We ran RPBE on tetragonal O$_3$W (P4/nmm, No. 129) (compare: elements) and found that its volume in RPBE is 14.92 Å³ per atom and its formation energy in RPBE is -2.031 eV per atom. When it is measured, the volume is 13.83 Å³/atom (diffraction). When O3W (P21/c) is measured, the formation enthalpy is -842.9 kJ/mol.
When FeSc$_2$ (I4/mmm, No. 139) (compare: elements) is calculated with RPBE, the volume in RPBE is 19.45 Å³ per atom, the formation energy in RPBE is -0.108 eV per atom and the largest moment on an atom in RPBE is 0.00 μB.
We ran RPBE on Co$_2$Ge (Pnma, No. 62) (compare: mixture) and found that its volume in RPBE is 11.93 Å³ per atom, its formation energy in RPBE is -0.091 eV per atom and its largest moment on an atom in RPBE is 0.93 μB.
We ran RPBE on GeN$_2$Th$_2$ (I4/mmm, No. 139) (compare: mixture) and found that its volume in RPBE is 22.16 Å³ per atom, its formation energy in RPBE is -1.153 eV per atom and its largest moment on an atom in RPBE is 0.30 μB.
When pyrochlore Ca$_2$Ir$_2$O$_7$ (compare: mixture) is calculated with RPBE, the volume in RPBE is 12.69 Å³ per atom, the formation energy in RPBE is -1.462 eV per atom and the largest moment on an atom in RPBE is 0.16 μB.
We ran RPBE on olivine-type Mg$_2$Se$_4$Si (compare: mixture) and found that its volume in RPBE is 24.95 Å³ per atom and its formation energy in RPBE is -0.867 eV per atom.